DFT results

Nb4P2O (P-6m2) by DFT (PBEsol) -> lattice parameter a 3.473 angstrom, cell parameter along the c axis 10.30 angstrom, density 6.940 g cm⁻³, average nearest-neighbour interatomic distance 2.256 angstrom
orthorhombic perovskite barium metaplumbate, -1% [100] uniaxial strain by DFT (r2SCAN) -> lattice parameter a 5.993 angstrom, unit-cell edge length b 8.564 angstrom, cell parameter along the c axis 6.147 angstrom, density 8.265 g cm⁻³, average nearest-neighbour interatomic distance 2.276 angstrom, distance from oxygen to the closest atom in its first coordination shell 2.170 angstrom [experiment: BaPbO3 (orthorhombic distorted perovskite, Imma): a = 6.02, b = 6.063, c = 8.501 Å (ceramic, 300 K, Ibmm setting, X-ray powder diffraction, on the paper's own axes); unstrained BaPbO3 (perovskite, Pm-3m): density = 8.3 g/cm³]
W3Mo5N8 (P-3m1), -2% [1-100] uniaxial strain by DFT (r2SCAN) -> lattice parameter a 2.811 angstrom, cell parameter along the c axis 23.07 angstrom, density 11.88 g cm⁻³, average nearest-neighbour interatomic distance 2.142 angstrom, distance from tungsten to the closest atom in its first coordination shell 2.110 angstrom, maximum distance from W to its first-shell neighbors 2.242 angstrom
hafnium titanate (C2/m), +1.6% equibiaxial strain in (001) by DFT (PBEsol) -> lattice parameter a 10.92 angstrom, unit-cell edge length b 3.940 angstrom, cell parameter along the c axis 7.678 angstrom, density 6.299 g cm⁻³, average nearest-neighbour interatomic distance 1.965 angstrom, distance from titanium to the closest atom in its first coordination shell 1.922 angstrom [experiment: unstrained HfTiO4 (Pbcn): density = 7.21 g/cm³]
magnesium chloride, 2D sheet by DFT (PBEsol) -> lattice parameter a 3.610 angstrom, average nearest-neighbour interatomic distance 2.497 angstrom, vertical height h between the lowest and highest atoms 2.750 angstrom
InAlN2 (P3m1), +1% biaxial strain in the (0001) plane by DFT (PBE) -> lattice parameter a 3.370 angstrom, cell parameter along the c axis 5.469 angstrom, density 5.243 g cm⁻³, average nearest-neighbour interatomic distance 1.974 angstrom, distance from nitrogen to the closest atom in its first coordination shell 1.878 angstrom, maximum distance from N to its first-shell neighbors 2.206 angstrom
BiSb3Se2Te4 (Cm) by PBE+D3(BJ) -> lattice parameter a 19.72 angstrom, unit-cell edge length b 4.218 angstrom, cell parameter along the c axis 7.308 angstrom, density 6.842 g cm⁻³, average nearest-neighbour interatomic distance 2.957 angstrom, cell angle beta (conventional cell) 97.22 °
HfGe2Si3N8 (C2) by DFT (r2SCAN) -> lattice parameter a 9.549 angstrom, unit-cell edge length b 6.637 angstrom, cell parameter along the c axis 6.538 angstrom, density 5.660 g cm⁻³, average nearest-neighbour interatomic distance 1.765 angstrom, cell angle beta (conventional cell) 132.6 °
Cs2ZrWCl6 (P-3m1) by DFT (PBE) -> lattice parameter a 7.951 angstrom, cell parameter along the c axis 5.360 angstrom, density 4.264 g cm⁻³, average nearest-neighbour interatomic distance 2.765 angstrom
YGe2InTe5 (P3m1) by rev-vdW-DF2 -> lattice parameter a 4.275 angstrom, cell parameter along the c axis 17.12 angstrom, density 6.048 g cm⁻³, average nearest-neighbour interatomic distance 2.955 angstrom, distance from tellurium to the closest atom in its first coordination shell 2.874 angstrom, maximum distance from Te to its first-shell neighbors 3.237 angstrom
Ga4SeS3 (P3m1) by PBE+D3(BJ) -> lattice parameter a 3.633 angstrom, cell parameter along the c axis 15.54 angstrom, density 4.244 g cm⁻³, average nearest-neighbour interatomic distance 2.375 angstrom
ScLuO3 (R-3c) by DFT (PBE) -> lattice parameter a 5.646 angstrom, cell parameter along the c axis 14.59 angstrom, density 6.627 g cm⁻³, average nearest-neighbour interatomic distance 2.024 angstrom